Calculated properties

Within DFT (PBEsol), the (0001) facet of dhcp aluminum (16.5 Å film) is found to have a density of states within about 0.2 eV of the Fermi energy of 0.424 states/eV per atom.

Within PET-MAD-S 1.6 (machine-learned potential), a neutral Mo-on-W antisite in a sheet of WMo2S6 (36-atom cell, from the pure elements) is found to have a formation energy E_f of -0.22 eV.

Within SevenNet-0 (machine-learned potential), Ge substituting for Ga (site 1 of 3) in InGaN2 (Cm) (1 in 9) is found to have a substitution energy E_sub of 0.63 eV.

Within HSE06@PBE, the (100) facet of Ag2InAlSe4 (No. 82) (9.0 Å film) is found to have an ionization energy of 6.36 eV.

Within EAM (force field), NiFe (No. 166) is found to have an atomic volume of 11.2 Å^3/atom. In experiments on NiFe (P4/mmm), the volume is 11.49 Å³/atom (diffraction).

Within AM05, the (110) surface of VNiSi (F-43m) (5.7 Å film) is found to have a work function Φ of 4.36 eV.

Within DFT (r2SCAN), TaAs2 (C2/m) is found to have a lattice parameter along the a axis of 9.370 Å, a lattice parameter b of 3.420 Å and a length of lattice vector c of 7.801 Å. In experiments on it, a = 9.337, b = 3.385, c = 7.771 Å (monoclinic OsGe2-type, C2/m setting, powder XRD, on the paper's own axes).

Within WC, the (001) surface of rock-salt HfN (Fm-3m) (11.2 Å film) is found to have a density of states within about 0.2 eV of the Fermi energy of 0.312 states/eV per atom.

Within DFT (PBEsol), neutral antisite germanium on the silicon sublattice (site 2 of 2) in GeSi3O8 (No. 71) (48-atom cell) is found to have an average outward breathing displacement of the defect's nearest neighbours of 0.071 Å and a maximum host-atom displacement of 0.080 Å.

CdCaPCl (No. 187) was studied in revPBE, where its calculated E_gap equals 0.43 eV.

Within DFT (r2SCAN), a neutral Be-on-Zn antisite in BeZnSe2 (P3m1) (36-atom cell, from the pure elements) (remark: doubtful: it includes the strain energy of another functional's geometry) is found to have a formation energy E_f of -0.14 eV.

Within hybrid DFT (HSE06), the (11-20) facet of Pb3S2Se (No. 164) (8.4 Å film) is found to have an electron affinity (EA) of 3.15 eV.

The (0001) facet of β-silicon nitride (No. 176) (4.4 Å film) was studied in SevenNet-l3i5 (machine-learned potential), where its surface energy equals 2.78 J/m2. When Si3N4 (phase not stated) is measured, the mean surface energy is 1.8 J/m² (clean powder surface).

Within DFT (PBE), a neutral In vacancy (site 1 of 2) in In2Ga3AlP6 (P1) (24-atom cell) is found to have an average outward breathing displacement of the defect's nearest neighbours of -0.091 Å and a maximum host-atom displacement of 0.171 Å.

Within PET-OMat-S (machine-learned potential), a neutral gallium vacancy (site 2 of 5) in InGa5N6 (No. 156) (36-atom cell, from the pure elements) is found to have a formation energy E_f of 6.76 eV.

Within DFT (PBE), InGaAl2P2N2 (Pm) (remark: doubtful) is found to have a polycrystalline shear modulus in the Voigt-Reuss-Hill approximation of 55.21 GPa, an isotropic Young's modulus in the Voigt–Reuss–Hill (VRH) scheme of 140.9 GPa, a Voigt-Reuss-Hill Poisson ratio ν_VRH of 0.276, an empirically predicted hardness HV of 8.337 GPa, an aggregate compressional wave velocity VP of 6.588 km/s and a transverse wave speed cT in a polycrystalline solid of 3.666 km/s.

Within DFT (PBE), the (11-20) facet of rhombohedral perovskite lanthanum aluminum oxide (8.1 Å film) is found to have a mean NN distance of 1.975 Å, a film thickness measured between the outermost atomic centers of 7.404 Å and a shortest interatomic distance d_min of 1.831 Å.

The (110) facet of LiAg2Cd (No. 123) (4.5 Å film) was studied in DFT (PBEsol), where its calculated E_gap equals 0.00 eV.

Selenium-site antimony in AgTlSe (No. 62) (1 in 8) was studied in DFT-LDA (remark: doubtful), where its cell spin magnetic moment equals 0.006 μB and its highest spin magnetic moment among all atomic sites equals 0.002 μB.

A nanosheet of gallium(II) selenide was studied in DFT (PBE), where its electron affinity (EA) equals 4.01 eV.

Within DFT-LDA, the (11-20) facet of GaAlNAs (No. 156) (5.3 Å film) is found to have a calculated minimum direct band gap of 1.091 eV.

A neutral O vacancy (site 4 of 4) in monoclinic LaTaO4 (P21/c) (24-atom cell, from the pure elements) was studied in SevenNet-l3i5+D3(BJ) (machine-learned potential), where its formation energy E_f equals 6.48 eV.

Within SCAN, the (11-20) surface of Cs2ClI (R-3m) (10.0 Å film) is found to have a calculated E_gap of 4.39 eV.

Within MACE-MPA-0 (machine-learned potential), GeSe2 (P-3m1) (remark: doubtful: it includes the strain energy of another functional's geometry) is found to have a ΔHf of -0.14 eV atom⁻¹. Experimentally, GeSe2 (P21/c) has a formation enthalpy of -102 kJ/mol, or -0.353 eV per atom (by combustion calorimetry in fluorine).

Ru2Al3 (No. 139) was studied in DFT (PBEsol), where its density of states within about 0.4 eV of the Fermi energy equals 0.320 states/eV per atom.

Within r2SCAN+rVV10, a nanosheet of vanadium(III) oxide chloride (No. 59) (1 layer) is found to have an electron affinity (EA) of 5.46 eV.

Within r2SCAN+D3(BJ), Ga2Al4As2PSb3 (No. 6) is found to have a B0 of 67 GPa.

The (110) facet of cubic strontium chloride (17.1 Å film) was studied in HSE06@PBE, where its ionization energy equals 7.15 eV.

The (101) facet of titanium diantimonide (No. 140) (10.8 Å film) was studied in DFT (r2SCAN), where its work function Φ equals 4.26 eV.

Neutral interstitial fluorine in RbKAl2F8 (No. 65) (24-atom cell, from the pure elements) was studied in SevenNet-l3i5 (machine-learned potential), where its formation energy E_f equals 0.78 eV.

Within DFT (r2SCAN), a neutral zirconium vacancy in HZO (No. 115) (24-atom cell) is found to have a cell spin magnetic moment of 4 μB and a highest spin magnetic moment among all atomic sites of 0.645 μB.

Ge2Sc2SeTe4 (Cm) was studied in DFT (r2SCAN), where its lattice parameter along the a axis equals 13.18 Å, its lattice parameter b equals 5.843 Å and its length of lattice vector c equals 9.340 Å.